First-principles data

A15 V3Pd by GGA-PBEsol -> density of states within about 0.2 eV of the Fermi energy 1.613 states/eV per atom, GH 84.62 GPa, isotropic Young's modulus in the Voigt–Reuss–Hill (VRH) scheme 224.5 GPa, c11 379.4 GPa, c12 134.1 GPa, c44 65.74 GPa
monoclinic Hf2CrSi2 in C2/m, no. 12 by GGA-PBEsol -> density of states within about 0.2 eV of the Fermi energy 0.640 states/eV per atom, spin polarization near EF 17.57 %, maximum local spin moment 0.747 μ_B
Fe5Ge in P4/mmm by LDA (VWN) -> density of states within about 0.2 eV of the Fermi energy 0.899 states/eV per atom, spin polarization near EF -34.32 %, maximum local spin moment 2.507 μ_B
rhombohedral Fe3Cu4 in R3, no. 146, in the Fe3Ni4 lattice by r²SCAN (remark: doubtful: the average over energy may be far from the value at the Fermi level itself, and can even change the other way) -> density of states within about 0.2 eV of the Fermi energy 0.703 states/eV per atom
tetragonal ordered Hf0.5Ti1.5N in P4mm, no. 99, uniaxial strain ∥ [001]: +0.75% by r²SCAN -> density of states within about 0.2 eV of the Fermi energy 0.456 states/eV per atom, energy difference ΔE with respect to the unstrained lattice 0.530 meV/atom, σ_uniaxial (tensile > 0) 1.655 GPa
rhombohedral In4AuSb5 in R-3m, no. 166 by TASK (remark: doubtful) -> density of states within about 0.2 eV of the Fermi energy 0.464 states/eV per atom
LiMgPtBi in F-43m by LDA (VWN) -> density of states within about 0.2 eV of the Fermi energy 0.229 states/eV per atom, mean magnitude of the group velocity on the Fermi surface 6.328 10⁵ m/s
tetragonal LaPtBiO in P4/nmm, no. 129 by r²SCAN -> density of states within about 0.2 eV of the Fermi energy 0.437 states/eV per atom
orthorhombic Nb2VNi in Ama2, no. 40, +1.6% strain along [010], no Poisson relaxation by HSE -> density of states within about 0.2 eV of the Fermi energy 0.702 states/eV per atom, energy difference ΔE with respect to the unstrained lattice 3.449 meV/atom, σ_uniaxial (tensile > 0) 4.611 GPa
tetragonal Zr2Si in I4/mcm, no. 140 by optB88-vdW -> density of states within about 0.2 eV of the Fermi energy 0.540 states/eV per atom
orthorhombic RhPt5 in Cmmm, no. 65 by BLYP -> density of states within about 0.2 eV of the Fermi energy 1.872 states/eV per atom
monoclinic Fe3Ni7 in C2/m, no. 12, +4.5% isotropic strain within the (001) plane by HSE03 -> density of states within about 0.2 eV of the Fermi energy 0.236 states/eV per atom, spin polarization near EF 0.61 %, maximum local spin moment 3.515 μ_B
rhombohedral SmAuO2 in R-3m, no. 166 by SCAN+rVV10 -> density of states within about 0.2 eV of the Fermi energy 1.267 states/eV per atom, mean magnitude of the group velocity on the Fermi surface 0.404 10⁵ m/s, spin polarization near EF 100 %, maximum local spin moment 4.973 μ_B
monoclinic Ca2IrInO6 in C2/m, no. 12, in the Sr2IrInO6 lattice by r²SCAN -> density of states within about 0.2 eV of the Fermi energy 0.422 states/eV per atom, spin polarization near EF -99.95 %, maximum local spin moment 1.168 μ_B
tetragonal TlCuGa2Te4 in I-42m, no. 121 by GGA-PBEsol -> density of states within about 0.2 eV of the Fermi energy 0.546 states/eV per atom
cubic BaSrScTiO6 in F-43m, no. 216 by HSE -> density of states within about 0.2 eV of the Fermi energy 0.452 states/eV per atom, GH 87.13 GPa, isotropic Young's modulus in the Voigt–Reuss–Hill (VRH) scheme 220.5 GPa, c11 285.4 GPa, c12 92.46 GPa, c44 81.42 GPa
rhombohedral In3Se4 in R-3m, no. 166, under 3 GPa by rVV10 -> density of states within about 0.2 eV of the Fermi energy 0.183 states/eV per atom
A7 P in R-3m by HSE06+D3(BJ) -> density of states within about 0.2 eV of the Fermi energy 0.112 states/eV per atom
tetragonal NbRh8 in I4/mmm, no. 139 by vdW-DF2 -> density of states within about 0.2 eV of the Fermi energy 1.129 states/eV per atom
EuC2 in C2/c by AM05+U -> density of states within about 0.2 eV of the Fermi energy 0.435 states/eV per atom, spin polarization near EF 90.76 %, maximum local spin moment 6.644 μ_B
orthorhombic Cd2SnCuO4 in Imm2, no. 44 by r²SCAN+D3(BJ) -> density of states within about 0.2 eV of the Fermi energy 0.234 states/eV per atom
monoclinic Ti2ReS3Se3 in Cm, no. 8 by r²SCAN+SOC -> density of states within about 0.2 eV of the Fermi energy 0.223 states/eV per atom
monoclinic Ti2CuAl in P21/m, no. 11 by vdW-DF -> density of states within about 0.2 eV of the Fermi energy 0.755 states/eV per atom
tetragonal UCu2Si2 in P4/nmm, no. 129 by OFR2 -> density of states within about 0.2 eV of the Fermi energy 0.814 states/eV per atom, spin polarization near EF 59.47 %, maximum local spin moment 2.082 μ_B [experiment: UCu2Si2 (I4/mmm): ordered moment 2 μB (for U, neutron powder diffraction)]
hcp Nb in P63/mmc by AM05 -> density of states within about 0.2 eV of the Fermi energy 1.329 states/eV per atom, mean magnitude of the group velocity on the Fermi surface 5.074 10⁵ m/s
orthorhombic CuSn2Te3 in Immm, no. 71, uniaxial strain ∥ [100]: +3.6% by r²SCAN -> density of states within about 0.2 eV of the Fermi energy 0.397 states/eV per atom, energy difference ΔE with respect to the unstrained lattice 5.938 meV/atom, σ_uniaxial (tensile > 0) 1.951 GPa
monoclinic Pd5Mg in C2/m, no. 12 by r²SCAN -> density of states within about 0.2 eV of the Fermi energy 1.154 states/eV per atom
rhombohedral Mg4Pd3Cu in R-3m, no. 166 by optPBE-vdW -> density of states within about 0.2 eV of the Fermi energy 0.365 states/eV per atom
Pd3CuO in Pm-3m by HSE -> density of states within about 0.2 eV of the Fermi energy 0.390 states/eV per atom
orthorhombic Mg3TaO4 in Cmmm, no. 65 by GGA-PBEsol -> density of states within about 0.2 eV of the Fermi energy 0.300 states/eV per atom
monoclinic Ti5Mg2 in C2/m, no. 12, +2.25% strain along [010], no Poisson relaxation by GGA-PBEsol -> density of states within about 0.2 eV of the Fermi energy 1.321 states/eV per atom, energy difference ΔE with respect to the unstrained lattice 1.957 meV/atom, σ_uniaxial (tensile > 0) 2.589 GPa
cubic AlPd3 in Pm-3m, no. 221 by DFT-LDA -> density of states within about 0.2 eV of the Fermi energy 0.821 states/eV per atom, mean magnitude of the group velocity on the Fermi surface 3.458 10⁵ m/s